Simulation summary

- (1 1 0)-oriented Mn$_{2}$FePdNi$_{2}$ surface (space group #99), t$_{film}$ = 3.9 Å: HSE magnetic moment per atom 2.3 Bohr magnetons per atom
- Fe$_{4}$Zn$_{3}$ (space group #139): HSE magnetic moment per atom 1.6 Bohr magnetons per atom
- Cs3RbTeSSe4 (space group Cm): r²SCAN theoretical energy band gap 1.1 eV
- (1 0 0)-oriented InGa$_{3}$Al$_{2}$P$_{6}$ surface (space group #5), t$_{film}$ = 11.7 Å: r2SCAN+D3(BJ)-ATM E$_{vac}$ − E$_{VBM}$ 5.7 eV
- ZrMnGa$_{5}$ (space group #123), neutral zirconium-on-gallium antisite defect (11-fold site), 28-atom simulation cell, with respect to the elemental phases: HSE (remark: doubtful: it includes the strain energy of another functional's geometry) formation energy E$_{f}$ 0.4 eV
- (0 1 0)-oriented GaAl$_{4}$P$_{4}$As surface (space group #8), t$_{film}$ = 7.8 Å: r²SCAN γ$_{surf}$ 1.0 J/m²
- Mn$_{3}$CoFe$_{6}$Ni$_{6}$ (space group #107): r²SCAN cell volume per atom 12 Å³ per atom
- WRh2Cu (space group I4/mmm), (100) surface, 9.6 Å film: GGA-PBEsol theoretical energy band gap 0.0 eV
- K$_{3}$Na$_{3}$BiSb (space group #8): PET-OMat-S (machine-learned potential) bulk modulus B 13 GPa
- (1 0 1)-oriented TaCo$_{8}$ surface (space group #139), t$_{film}$ = 9.6 Å: HSEsol theoretical energy band gap 0.0 eV
- Ti4PdPt3 (space group Fmm2): PET-OMAD-S (machine-learned potential) E$_{f}$ -0.9 eV atom⁻¹
- Al$_{2}$TaNbO$_{8}$ (space group #5), neutral tantalum-on-aluminum antisite defect (site 1 of 2), 24-site supercell: mBJ (remark: doubtful) total spin moment per cell 2 μB, maximum atom-resolved spin moment 0.922 μB
- CoNiCu4 (space group Cm), (010) surface, 3.7 Å film: LDA electronic DOS in a window of about ±0.2 eV centered on the Fermi energy 1.024 states/eV per atom, maximum atom-resolved spin moment 1.825 μB
- Y4ZnAl3 (space group P4/mmm), (110) surface, 7.5 Å film: r²SCAN theoretical energy band gap 0.0 eV
- ZrPdZn$_{11}$ (space group #2), neutral palladium-on-zinc antisite defect (next to 1 Pd, 9 Zn and 2 Zr), 26-site supercell: r2SCAN+D3(BJ)-ATM electronic DOS in a window of about ±0.4 eV centered on the Fermi energy 0.319 states/eV per atom
- InSnCrF$_{6}$ (space group #143): r2SCAN+rVV10 (remark: doubtful) directionally averaged hole effective mass (harmonic mean) 3.295 m_e, modulus of rigidity (Hill average) 13.82 GPa, Young's modulus (Voigt–Reuss–Hill average) 35.50 GPa, C11 64.90 GPa, C12 41.68 GPa, C13 14.85 GPa
- calcium tungsten oxide (space group #88): MS2 cell volume per atom 13 Å³ per atom [experiment: volume = 13.02 Å³/atom (298 K, diffraction)]
- Ga$_{4}$PAs$_{2}$Sb (space group #6), neutral antimony monovacancy, 32-atom simulation cell, with respect to the elemental phases: MACE-MPA-0 (machine-learned potential) formation energy E$_{f}$ 1.8 eV
- Pb4SnSe4Te (space group Cm), (010) surface, 8.7 Å film: HSE12s (remark: doubtful: it includes the strain energy of another functional's geometry) γ$_{surf}$ 0.2 J/m²
- (1 0 0)-oriented stannite Ag$_{2}$CdGeSe$_{4}$ surface, t$_{film}$ = 14.7 Å: r²SCAN electron affinity χ 5.2 eV
- HgMnF$_{6}$ (space group #148): PBEsol+DMFT largest long-lived d-shell local moment in the paramagnetic state 2.961 μB, max. instantaneous d moment 3.109 μB
- Ir2In3 (space group P-3m1), (0001) surface, 16.5 Å film: WC (remark: doubtful: it includes the strain energy of another functional's geometry) γ$_{surf}$ 1.1 J/m²
- TiGe$_{3}$O$_{8}$ (space group #10), neutral titanium monovacancy, 48-site supercell: DD-RSH-CAM theoretical energy gap between occupied and unoccupied states 1.930 eV, total spin moment per cell 4 μB, maximum atom-resolved spin moment 0.856 μB
- ScNi$_{5}$Ga$_{7}$ (space group #44), silicon at the gallium position (next to 7 Ga, 6 Ni and 1 Sc), doped with 14.3% silicon: BEEF-vdW (remark: doubtful: the average over energy may be far from the value at the Fermi level itself, and can even change the other way) electronic DOS in a window of about ±0.4 eV centered on the Fermi energy 0.468 states/eV per atom